Nb3Ru6Co2Ni [Pmm2], at p = 4 GPa by GGA-PBE → a 3.805 Å, b 3.825 Å, lattice constant c 11.29 Å, calculated density 10.73 g/cm3, mean NN distance 2.653 Å, shortest Ru–X distance (X in the first shell) 2.617 Å
CaHfAl5Sb5 [Cm], +0.5% biaxial strain in the (010) plane by GGA-PBEsol → a 13.91 Å, b 3.975 Å, lattice constant c 11.05 Å, calculated density 5.840 g/cm3, mean NN distance 2.815 Å, shortest Sb–X distance (X in the first shell) 2.695 Å
ordered AlAs0.875Sb0.125 [Pm], (001) in-plane biaxial strain of +2% by GGA-PBEsol → a 9.863 Å, b 4.132 Å, lattice constant c 9.507 Å, calculated density 3.699 g/cm3, mean NN distance 2.485 Å, shortest Sb–X distance (X in the first shell) 2.612 Å
In3GaO6 [R3], +1% biaxial strain in the (0001) plane by GGA-PBEsol → a 5.446 Å, lattice constant c 14.09 Å, calculated density 7.021 g/cm3, mean NN distance 2.059 Å, shortest O–X distance (X in the first shell) 1.983 Å, longest center-to-vertex distance in the O coordination polyhedron 2.286 Å
Pt5Ga3 [Cmmm], at p = 15 GPa by GGA-PBE → a 7.374 Å, b 7.912 Å, lattice constant c 3.915 Å, calculated density 17.22 g/cm3, mean NN distance 2.588 Å, shortest Pt–X distance (X in the first shell) 2.498 Å [lab value: Pt5Ga3 (Cmmm): a = 7.44, b = 8.031, c = 3.948 Å (diffraction, on the paper's own axes)]
TaPbCSn [Pmm2], at p = 10 GPa by GGA-PBE → a 3.082 Å, b 3.147 Å, lattice constant c 7.842 Å, calculated density 11.33 g/cm3, mean NN distance 2.323 Å, average Pb-site bond length (2 nearest neighbors) 2.228 Å
Ge2BiSbTe5 [R3m], -0.5% biaxial strain in the (0001) plane by rev-vdW-DF2 → a 4.239 Å, calculated density 6.625 g/cm3, mean NN distance 2.968 Å, shortest Ge–X distance (X in the first shell) 2.832 Å, longest center-to-vertex distance in the Ge coordination polyhedron 2.841 Å, ε⊥ (normal to the (0001) plane) 0.347 %
LuF3 [P-3m1], at p = 8 GPa by GGA-PBEsol (remark: doubtful) → a 3.705 Å, lattice constant c 4.135 Å, mean NN distance 2.136 Å, shortest Lu–X distance (X in the first shell) 2.068 Å, longest center-to-vertex distance in the Lu coordination polyhedron 2.204 Å
NiPS3 [C2/m], ε_[100] = -1%, uniaxial by PBE+D3(BJ) → a 5.691 Å, b 9.987 Å, lattice constant c 6.445 Å, calculated density 3.519 g/cm3, mean NN distance 2.108 Å, shortest S–X distance (X in the first shell) 2.036 Å [lab value: NiPS3 (C2/m): a = 5.812 Å (on the paper's own axes)]
ordered W0.75Mo0.25Se2 [P-6m2] by PBE+D3(BJ) → a 3.280 Å, lattice constant c 25.55 Å, calculated density 8.925 g/cm3, mean NN distance 2.534 Å, shortest W–X distance (X in the first shell) 2.536 Å, longest center-to-vertex distance in the W coordination polyhedron 2.536 Å
hcp Cu [P6_3/mmc], at p = 3 GPa by GGA-PBEsol → a 2.509 Å, lattice constant c 4.097 Å, calculated density 9.449 g/cm3, mean NN distance 2.509 Å, shortest Cu–X distance (X in the first shell) 2.509 Å, longest center-to-vertex distance in the Cu coordination polyhedron 2.509 Å [lab value: Cu (fcc, Fm-3m) at ambient pressure: density = 8.9 g/cm³ (298 K)]
ordered Hf0.5Zr0.5O2 [Pc] by r²SCAN → a 5.043 Å, b 5.253 Å, lattice constant c 5.068 Å, calculated density 8.254 g/cm3, mean NN distance 2.061 Å, angle β between the conventional lattice vectors a and c 90.43 deg
MoGeSi [Cmcm], (010) in-plane biaxial strain of -2% by GGA-PBE → a 4.547 Å, b 8.151 Å, lattice constant c 4.542 Å, calculated density 7.759 g/cm3, mean NN distance 2.614 Å, shortest Mo–X distance (X in the first shell) 2.613 Å
wurtzite ZnO [P63mc], +3% uniaxial strain along [0001] by GGA-PBEsol → a 3.200 Å, lattice constant c 5.374 Å, calculated density 5.670 g/cm3, mean NN distance 1.976 Å, shortest Zn–X distance (X in the first shell) 1.976 Å, longest center-to-vertex distance in the Zn coordination polyhedron 1.986 Å [lab value: unstrained ZnO (P63mc): a = 3.25, c = 5.21 Å; unstrained ZnO (zincite, P63mc): density = 5.606 g/cm³]
Cu2InAlO4 [C2/m], +1.6% uniaxial strain along [010] by DFT-LDA → a 11.38 Å, b 3.071 Å, lattice constant c 5.356 Å, calculated density 5.968 g/cm3, mean NN distance 1.866 Å, shortest O–X distance (X in the first shell) 1.816 Å
GeSiO4 [I41md] by DFT-LDA → a 6.044 Å, lattice constant c 5.552 Å, calculated density 5.395 g/cm3, mean NN distance 1.782 Å
In4PAs3 [P-43m], -0.8% uniaxial strain along [111] by r²SCAN → a 6.048 Å, calculated density 5.367 g/cm3, mean NN distance 2.595 Å, shortest P–X distance (X in the first shell) 2.571 Å, longest center-to-vertex distance in the P coordination polyhedron 2.578 Å, average transverse strain 0.186 %
high cristobalite (SiO2), (111) in-plane biaxial strain of -0.5% by GGA-PBEsol → a 7.414 Å, calculated density 1.958 g/cm3, mean NN distance 1.605 Å, shortest Si–X distance (X in the first shell) 1.604 Å, longest center-to-vertex distance in the Si coordination polyhedron 1.608 Å, ε⊥ (normal to the (111) plane) 0.376 % [lab value: unstrained SiO2 (high cristobalite, Fd-3m): a = 7.12 Å (high-temperature form); unstrained SiO2 (β-cristobalite, Fd-3m): density = 2.194 g/cm³ (X-ray density)]
CsH2AsO4 [P2_1/m], ε_[100] = +0.5%, uniaxial by GGA-PBE → a 5.217 Å, b 6.638 Å, lattice constant c 8.164 Å, calculated density 3.372 g/cm3, mean NN distance 1.516 Å, shortest Cs–X distance (X in the first shell) 3.192 Å [lab value: unstrained CsH2AsO4 (I-42d): density = 3.53 g/cm³ (single crystal)]
Al3AsSb2 [P3m1] by GGA-PBE → a 4.279 Å, lattice constant c 21.16 Å, calculated density 3.954 g/cm3, mean NN distance 2.590 Å
AgCu7O4 [C2/m], (001) in-plane biaxial strain of +3% by GGA-PBEsol → a 6.541 Å, b 5.927 Å, lattice constant c 8.282 Å, calculated density 6.448 g/cm3, mean NN distance 1.857 Å, shortest O–X distance (X in the first shell) 1.817 Å
Al2NP [R3m] by GGA-PBEsol → a 3.446 Å, lattice constant c 17.43 Å, calculated density 2.749 g/cm3, mean NN distance 2.027 Å
NbP [Pnma], (100) in-plane biaxial strain of +3.6% by GGA-PBEsol → a 5.788 Å, b 3.415 Å, lattice constant c 6.681 Å, calculated density 6.232 g/cm3, mean NN distance 2.499 Å, shortest Nb–X distance (X in the first shell) 2.499 Å [lab value: unstrained NbP (tetragonal, I41md): density = 6.5 g/cm³ (298 K)]
Ge2ZrTiO6 [I4mm], at p = 5 GPa by GGA-PBEsol → a 5.398 Å, lattice constant c 8.503 Å, calculated density 5.098 g/cm3, mean NN distance 1.941 Å, shortest Ti–X distance (X in the first shell) 1.738 Å, longest center-to-vertex distance in the Ti coordination polyhedron 1.738 Å